Computed values

| Compound | Symmetry | Case | Theory | Remark | Result | lab value |
|---|---|---|---|---|---|---|
| GeSiO4 | P21 | -1.2% biaxial strain in the (100) plane | PBE+D3 | - | direction-averaged hole mass m_h (harmonic mean) 2.390 m₀; elastic strain energy 0.674 meV atom⁻¹; average in-plane normal stress (+ tensile, − compressive) -0.753 GPa | - |
| Li3Mg2Bi2 | C2/m | - | vdW-DF | - | computed band gap 0.0 eV | - |
| CoNi₄Si₁₀ (cobalt nickel silicide) | Immm, #71 | +1.2% equibiaxial strain in (001) | GFN1-xTB (tight binding) | - | elastic strain energy 1.857 meV atom⁻¹; average in-plane normal stress (+ tensile, − compressive) 1.438 GPa | - |
| CuInIr4O8 | F-43m | +1.2% uniaxial strain along [110] | MACE-MPA-0 (machine-learned potential) | - | average volume per atom 12 Å^3/atom | - |
| ZrTi₃Si₄ (zirconium titanium silicide) | Pmmm, #47 | uniaxial strain ∥ [100]: -1% | PBEsol | - | average volume per atom 15 Å^3/atom | - |
| forsterite (Mg₂SiO₄) | Pnma, #62 | at 4.5 gigapascals | PBEsol | - | average volume per atom 10 Å^3/atom | Mg2SiO4 (Pnma) at ambient pressure: volume 10.34 Å³/atom (diffraction) |
| alpha-quartz SiO₂ | P3₂21, #154 | - | LAK | doubtful: it includes the strain energy of another functional's geometry | total-energy difference E − E_P1 -71.26 meV atom⁻¹ | - |
| MgZn₅O₆ (magnesium zinc oxide) | P3m1, #156 | uniaxial strain ∥ [11̄00]: +3% | rigid-ion Morse (force field) | - | average volume per atom 12 Å^3/atom | - |
| Ba₂SrSi₆N₂O₁₂ | P3, #143 | at 3 gigapascals | GLLB-SC | - | effective mass of electrons 0.51 m₀ | - |
| In₂SeS | R3m, #160 | - | PBE+D3(BJ) | - | lattice parameter along the a axis 3.960 Å; lattice constant c 24.53 Å; ρ_calc 5.095 g/cm^3; ⟨d_NN⟩ 2.598 Å; shortest In–neighbor distance in the first coordination shell 2.555 Å; longest In bond length in the first coordination shell 2.794 Å | - |
| Ga₂AlSb₃ (gallium aluminum antimonide) | P6₃mc, #186 | - | PBE+D4 | - | average volume per atom 29 Å^3/atom | - |
| InGeSbTe₄ | I4̄m2, #119 | - | PBEsol | - | average volume per atom 30 Å^3/atom | - |